We ran r2SCAN meta-GGA on magnesium metagermanate (MgGeO₃) (space group #155) (remark: without LO-TO splitting) and found that its highest-frequency Γ mode without LO–TO splitting is 733 cm-1. Measurements on MgGeO3 (R-3) find a highest zone-centre phonon of 722 cm⁻¹ (powder, Raman and infrared spectroscopy).
When PbGe₂SSeTe (space group #107) is calculated with r2SCAN meta-GGA, the average electron effective mass is 0.20 mₑ.
We ran r2SCAN meta-GGA on orthorhombic diantimony trioxide (space group #56) and found that its enthalpy of formation is -1.40 eV atom⁻¹. In the lab, Sb2O3 (Pccn) shows a formation enthalpy of -708.6 kJ/mol (valentinite, 298.15 K).
We ran DFT (PBEsol) on CaMg₂WO₆ (calcium magnesium tungsten oxide) (space group #146) and found that its stiffness matrix element C44 is 59.32 GPa, its maximum zone-centre vibrational frequency of the computational cell is 781.3 cm-1, its isotropic Poisson ratio (VRH) is 0.288, its polycrystalline longitudinal sound velocity is 6.337 km s⁻¹, its transverse elastic wave velocity in the polycrystal is 3.457 km s⁻¹ and its elastic Debye temperature θ_D is 509.1 K.